Compound & Symmetry & measured & Method & Remark & Result \\
\hline
In2Se3 (indium sesquiselenide) & P-3m1 & In2Se3 (phase not stated): electronic permittivity = 9.53 & r2SCAN+rVV10 shifted to the HSE06 gap & - & refractive index at long wavelengths 3.03; electronic permittivity 9.16; refractive index at 589 nm 3.36; birefringence at long wavelengths 0.034; birefringence at 589 nm 0.105; onset of direct absorption at 1 per μm 1.18 eV \\
PbFCl-type barium bromide fluoride & - & refractive index = 1.738 (powder, at 589 nm, in the basal plane, grain immersion in white light) & r2SCAN+rVV10 shifted to the HSE06 gap & - & refractive index at long wavelengths 1.77; electronic permittivity 3.14; refractive index at 589 nm 1.80; birefringence at long wavelengths 0.015; birefringence at 589 nm 0.016; Abbe number 45 \\
C8H16BaN4O9S2 & P-1 & - & r2SCAN+rVV10 & - & hole mass (along [110]) 3.5 m_e; hole mass (at 10° from the normal to the ab plane) 18 m_e; hole mass (at 10° from [1−10]) 22 m_e \\
KCoIrCl6 & C2 & - & r2SCAN+U+rVV10 & - & mean spins with what they induce (Co) 3 μB \\
PdIn & P213 & - & DFT (r2SCAN) & - & elastic constant (C11) 178 GPa; elastic constant (C12) 97.1 GPa; elastic constant (C44) 33.7 GPa \\
LaNbRu & P4/nmm & - & DFT (r2SCAN) & - & plasma frequency 4.51 eV; rms Fermi velocity 4.24 ×10⁵ m/s; resistivity times mean free path 10.7 ×10⁻¹⁶ Ω m²; lowest plasma frequency 4.34 eV; highest plasma frequency 4.59 eV; resistivity times mean free path along best axis 10.5 ×10⁻¹⁶ Ω m² \\
BaPtBi2 & Cmmm & - & r2SCAN+rVV10 & - & mean interband ε2 from 800 to 2500 nm 24 \\
Y6Sc2Ag & P42/mnm & - & DFT (r2SCAN) & - & mean Bader charge (Y) 0.72 e; mean Bader charge (Sc) -1.04 e; mean Bader charge (Ag) -2.27 e \\
MgNb3O8 & Cm & - & DFT (r2SCAN) & - & bulk modulus 143 GPa \\
IrPdAl4 & C2/m & - & DFT (r2SCAN) & - & resistivity times mean free path along worst axis 30.7 ×10⁻¹⁶ Ω m² \\
BaMgIn11 & C2/m & - & DFT (r2SCAN) & metallic, and in good metals electrons carry most of the heat & bulk over shear modulus 4.98; longitudinal sound speed 2.73 km/s; transverse sound speed 1.09 km/s; mean sound speed 1.23 km/s; Debye temperature 121 K; minimum lattice thermal conductivity 0.30 W/(m K) \\
FePd6Cu2 & Fmmm & - & DFT (r2SCAN) & - & magnetisation 0.45 T; spin polarisation at Fermi level -32 % \\
ScHfZr2P4 & P2/m & - & DFT (r2SCAN) & - & states at the Fermi level per eV per atom of its element (Sc 3d) 0.37; states at the Fermi level per eV per atom of its element (Hf 5d) 0.52; states at the Fermi level per eV per atom of its element (Zr 4d) 0.79; states at the Fermi level per eV per atom of its element (P 3p) 0.11 \\
K3GdP2 & Ibam & - & r2SCAN+rVV10 & - & nearest neighbours (Gd–P) 2.77 Å; nearest neighbours (K–P) 3.19 Å \\
Rb3Pa2PuO9 & P-3m1 & - & DFT (r2SCAN) & - & site moments (Pu) 2.85 μB \\
MgMnPt2 & Cmmm & - & DFT (r2SCAN) & - & states at the Fermi level 0.26 per eV per atom \\